Calculated properties

Calculations on AlLuTa₂O₈ (P2) with PBE yield a calculated direct gap E_g,dir of 3.862 eV. When BN (hexagonal (layered), P63/mmc) is measured, the smallest direct gap is 6.42 eV (film, 300 K, photocurrent excitation spectroscopy). Calculations on boron nitride (P6̄m2) (pressurized to 4 GPa) with GW (G₀W₀@PBE) yield a calculated direct gap E_g,dir of 6.046 eV. Calculations on SrAlS₂F (P4/mmm) with HSE06@PBE yield a calculated direct gap E_g,dir of 1.820 eV. Calculations on In₂GaAlS₆ (P6̄m2) with HSE06@PBE yield a calculated direct gap E_g,dir of 1.033 eV.